Te (P3121), at 1 GPa; TASK; calculated band gap: 0.53 eV; vs observed: Te (P3121) at ambient pressure: band gap = 0.34 eV (direct)
SrCaAuBi (F-43m); LDA (remark: without LO-TO splitting); top zone-centre optical mode: 153 cm-1
FeNiPd7 (#42); r2SCAN+rVV10; D(E) averaged from about 0.4 eV below to about 0.4 eV above EF: 0.763 states/eV per atom; spin polarisation in the vicinity of the Fermi level: -46.59 %; maximum site-projected spin moment: 3.549 Bohr magnetons; enthalpy of mixing ΔH_mix from the Fmmm end members Fe2Pd7 and Ni2Pd7: -19.82 meV per atom
Mg2Zn4SSe2Te3 (Pm); PBEsol; shear modulus (VRH average): 20.21 GPa; polycrystalline Young's modulus (Hill): 53.60 GPa; highest zone-center phonon frequency of the computed cell: 334.9 cm-1; enthalpy of mixing ΔH_mix from the Pm end members Zn6SSe2Te3 and Mg6SSe2Te3: 17.89 meV per atom; ν_VRH: 0.326; longitudinal acoustic velocity (polycrystalline average): 4.075 km s⁻¹
CaCoAlSi2 (#119); MACE-MPA-0 (machine-learned potential); bulk elastic modulus: 110 GPa
Sc3CoCu2 (#10); PBEsol; net magnetic moment μ: 0.02 μB per atom
A15 V3Ge, -1.2% uniaxial strain along [110]; HSE06; D(E) averaged from about 0.2 eV below to about 0.2 eV above EF: 0.803 states/eV per atom; strain-induced change in total energy: -1.555 meV per atom; axial stress under uniaxial loading (tensile positive): -0.584 GPa
RhPt2Zn4 (#139); LDA (remark: doubtful); D(E) averaged from about 0.2 eV below to about 0.2 eV above EF: 0.325 states/eV per atom
Ti2SiN (#160); SevenNet-l3i5 (machine-learned potential); elastic stiffness coefficient c44: 90.10 GPa; ν_VRH: 0.299; longitudinal acoustic velocity (polycrystalline average): 8.004 km s⁻¹; S-wave velocity of the polycrystalline material: 4.285 km s⁻¹; θD^el: 613.8 K
TiGa (Pnma); LDA; energy difference ΔE with respect to the P4/mmm phase: 55.77 meV per atom
AuCd-type MoPt, -2.4% biaxial strain in the (010) plane; MEAM (force field); cell volume per atom: 14.2 Å^3/atom
ilmenite-type LiTaO3; DSH; calculated band gap: 7.54 eV; vs observed: LiTaO3 (R3c): band gap = 4.71 eV (UV absorption edge)
Cd3Hg2S4Te (#44); HSE06; calculated Eg (direct): 0.711 eV
GaBP2 (#115), +2.4% biaxial strain in the (110) plane; WC; cell volume per atom: 16.2 Å^3/atom
TiSi3C4 (P3m1), +2.4% uniaxial strain along [1-100]; PET-OMat-S (machine-learned potential); cell volume per atom: 11.4 Å^3/atom
InAlN2 (#31), +1.6% uniaxial strain along [010], other dimensions held; PBEsol; strain-induced change in total energy: 2.821 meV per atom; axial stress under uniaxial loading (tensile positive): 4.765 GPa
Mg6TiO8 (Fm-3m); r2SCAN; lowest Γ-point phonon frequency excluding acoustic modes (imaginary reported as negative): 195.7 cm-1; directionally averaged lattice thermal conductivity κL at room temperature: 13.06 W m-1 K-1; average lattice thermal conductivity of the isotopically pure crystal at room temperature: 13.33 W m-1 K-1
BN (#42), at 1 GPa; PBE0; calculated band gap: 5.27 eV; vs observed: BN (hexagonal (α-BN), P63/mmc) at ambient pressure: band gap = 6.0 eV (approximate)
SiC (P42/mnm); HSE06; calculated band gap: 2.97 eV; vs observed: SiC (phase not stated): band gap = 3.26 eV
Zr2TaNb5S12 (P1); HSE06; cell volume per atom: 21.2 Å^3/atom
NaLa2TaSO5 (#7); r2SCAN; formation energy per atom: -3.08 eV per atom
ScBiSb2Se2Te4 (#6), +1.5% biaxial strain in the (010) plane; rVV10; cell volume per atom: 32.6 Å^3/atom
WAl5 (R32), +1.2% uniaxial strain along [1-100]; PBEsol; cell volume per atom: 15.3 Å^3/atom
InGaS2 (#31); PBEsol (remark: doubtful); c lattice constant: 4.398 Å
huanzalaite (MgWO4); PBEsol; cell volume per atom: 10.9 Å^3/atom; vs observed: volume = 10.98 Å³/atom (diffraction)
Mg2CdZn2Te5 (I-4m2); PBEsol; lowest Γ-point phonon frequency excluding acoustic modes (imaginary reported as negative): 32.76 cm-1; average electronic part of the relative permittivity: 7.457; directionally averaged long-wavelength refractive index: 2.731
Ba2InO3F (#129); r2SCAN+rVV10; calculated band gap: 2.78 eV; vs observed: band gap = 4.28 eV (powder, diffuse reflectance)
Sc2HfC2 (Immm); MACE-MPA-0 (machine-learned potential) (remark: without LO-TO splitting); top zone-centre optical mode: 575 cm-1
Zr2Ir (I4/mcm), +4.5% shear strain between [100] and [001]; rev-vdW-DF2; D(E) averaged from about 0.2 eV below to about 0.2 eV above EF: 1.202 states/eV per atom; strain-induced change in total energy: 4.222 meV per atom; shearing stress (τ): 1.491 GPa
CaAuGe (#194), on the lattice of CaPtGe; HISS+SOC; D(E) averaged from about 0.2 eV below to about 0.2 eV above EF: 0.574 states/eV per atom
Pd6In3Ti2Ga (Cmmm); PBEsol; bulk elastic modulus: 149 GPa
ScZr4Cu (#123); r2SCAN+SOC; cell volume per atom: 21.5 Å^3/atom